Computed values

Q: What does DFT (PBEsol) give for tetragonal molybdenum monoboride (MoB) (No. 141)?
A: The bulk modulus is 329 GPa.
When it is measured, the bulk modulus is 311 GPa (powder, angle-dispersive X-ray diffraction in a diamond anvil cell).